Simulation summary

Crystal; Symmetry; Case; Theory; Remark; Result; experiment
tetragonal ZnNi2Ti; P4/mmm; -; HSE06 hybrid DFT; -; "elastic stiffness constant C13 138.2 GPa; elastic stiffness constant C33 159.5 GPa; elastic stiffness constant C44 70.71 GPa; Poisson's ratio from the Hill-averaged bulk and shear moduli 0.361; polycrystalline longitudinal sound velocity 5.341 km/s; transverse sound velocity vt of the polycrystalline aggregate 2.493 km/s"; -
orthorhombic Pb2STe; Fddd; I41/amd-ordered; r2SCAN meta-GGA; -; volume 31.0 Å³/atom; -
ZrW2NbC4; C2/m; -; r2SCAN meta-GGA; -; "unit-cell edge length a 10.43 Å; lattice constant b 3.149 Å; lattice parameter c 5.528 Å; D_calc 11.12 g/cm³; mean nearest-neighbor separation 2.179 Å; β (conventional cell) 99.48 °"; -
tetragonal AgRb5O2Se; P4/mmm; -; r2SCAN meta-GGA; -; heat of formation -1.13 eV atom⁻¹; -
RbAgHgS2; I-4m2; -; mBEEF; -; conduction-band effective mass 0.24 m_0; -
monoclinic PbBePSb; Cc; fixed BeSnPSb cell; r2SCAN meta-GGA; -; Debye temperature ΘD from the average sound velocity 273.5 K; -
orthorhombic BiN2F5; Immm; -; rev-vdW-DF2; -; calculated smallest valence-to-conduction band gap at the same k-point 2.167 eV; -
tetragonal CuPt5Ni4; P4/mmm; -; r2SCAN meta-GGA; -; "unit-cell edge length a 2.720 Å; lattice parameter c 17.83 Å; D_calc 16.03 g/cm³; mean nearest-neighbor separation 2.615 Å"; -
monoclinic Na2Ge2Se5; P21/c; -; vdW-DF-C09; -; volume 28.1 Å³/atom; Na2Ge2Se5 (Pna21): volume 26.54 Å³/atom (293 K, diffraction)
hexagonal Fe6CGe2; P-62m; -; r2SCAN meta-GGA; -; magnetic moment per atom 1.46 μB per atom; -
rhombohedral WV3S6; R3; fixed Nb3WS6 cell; PBEsol+DMFT; -; "largest persistent d-electron local moment in the paramagnet 1.825 μ_B; max. instantaneous d moment 2.407 μ_B"; -
cubic IrO2; Pa-3; at 10 gigapascals; vdW-DF-cx; -; average DOS within approximately ±0.4 eV of the Fermi level 0.604 states/eV per atom; -
monoclinic C4H6N6O3; C2/c; -; HSE06+D3(BJ); doubtful; harmonic average of the effective mass of holes over crystal directions 4.799 m_0; -
rhombohedral GeBr3; R-3; -; r²SCAN+D3(BJ); -; volume 34.8 Å³/atom; -
V5WFe4; P4/mmm; -; r2SCAN meta-GGA; doubtful; minimum optical phonon frequency ω_min at the Γ point (imaginary modes negative) 68.85 1/cm; -
Hf2FeCu3Al2; P3m1; -; PET-OMat-S (machine-learned potential); -; compression modulus 132 GPa; -